Calculated properties

* Cd₄SeTe₃ (space group Pmm2): GGA-PBEsol me* 0.05 mₑ
* GeHf₂N₄ (space group R3m): rev-vdW-DF2 formation energy per atom -1.3 eV atom⁻¹
* FeTaF6 (space group P42/mcm): r²SCAN maximum local spin moment 3.620 Bohr magnetons
* double perovskite BYNO, -3% uniaxial strain along [111]: GGA-PBEsol computed direct band gap 2.892 eV [measured: unstrained Ba2YNbO6 (Fm-3m): band gap 3.8 eV (powder, diffuse reflectance)]
* FeMn₂Ni (space group P4/mmm): MACE-MPA-0 (machine-learned potential) bulk modulus B0 112 GPa
* Al₂GaP₂As (space group P3m1): PET-OMat-S (machine-learned potential) formation energy per atom -0.5 eV atom⁻¹
* NaHfAl4 (space group Pm): GGA-PBEsol mean bond length between the Hf site and its 14 nearest neighbours 3.142 angstrom
* AlBiO4 (space group P3121): HSE06@PBE computed direct band gap 2.843 eV
* Ba₂NbTiO₆ (space group P4/mmm): GGA-PBEsol cell parameter a 5.686 angstrom, cell length c 4.033 angstrom, volumetric mass density 6.513 g/cm^3, average nearest-neighbor distance ⟨dNN⟩ 2.177 angstrom, minimum first-shell coordination distance d_min of Ti 2.007 angstrom, distance from Ti to its farthest first-shell neighbor 2.016 angstrom
* Cd2FeGaO5 (space group Cc): PBE+U volume 13 Å³/atom
* fluorite-type scandium dihydride, +3% biaxial strain in the (001) plane, other dimensions held: PET-OMAD-S (machine-learned potential) (remark: without LO-TO splitting) highest phonon wavenumber at q = 0 (without LO–TO splitting) 1133 cm⁻¹
* ZnHgS₂ (space group P3m1): GGA-PBEsol directionally averaged hole effective mass (harmonic mean) 0.160 mₑ